Computed values

1. tetragonal Fe5B2Si (space group I4/mcm, tetragonal): SevenNet-l3i5 (machine-learned potential) atomic volume 10 Å³ per atom
2. hexagonal SrIr2In9 (space group P6/mmm, hexagonal), -2.4% biaxial strain in the (11-20) plane: DFT (PBEsol) atomic volume 23 Å³ per atom
3. tetragonal Sr2CuSO6 (space group I4/m, tetragonal): MACE-MPA-0 (machine-learned potential) (remark: doubtful: it relaxed to a cell whose proportions differ from the given one's by over 8%) atomic volume 11 Å³ per atom
4. orthorhombic MgLu3Rh3Cu2 (space group Amm2, orthorhombic), +1.6% biaxial strain in the (001) plane: PET-OMat-S (machine-learned potential) atomic volume 18 Å³ per atom
5. hexagonal Sc3TiN2 (space group P63/mmc, hexagonal), at 6 GPa: DFT (PBEsol) atomic volume 14 Å³ per atom
6. monoclinic InAlPAs (space group Cm, monoclinic): DFT (PBEsol) atomic volume 24 Å³ per atom
7. tetragonal Sr4Bi2O (space group I4/mmm, tetragonal): mBEEF atomic volume 32 Å³ per atom
8. tetragonal tantalum dioxide (space group I41/a, tetragonal): r²SCAN+D3(BJ) atomic volume 12 Å³ per atom; vs lab value: volume = 11.31 Å³/atom (diffraction)
9. tetragonal FeCo8 (space group I4/mmm, tetragonal), -2% uniaxial strain along [110]: DFT (PBEsol) atomic volume 10 Å³ per atom
10. triclinic MgCd2Zn2O5 (space group P1, triclinic), P1 order: SevenNet-l3i5+D3(BJ) (machine-learned potential) atomic volume 14 Å³ per atom
11. GaAlAs2 (space group R3m): DFT (PBEsol) atomic volume 23 Å³ per atom
12. trigonal In3NP2 (space group P3m1, trigonal): revTPSS atomic volume 22 Å³ per atom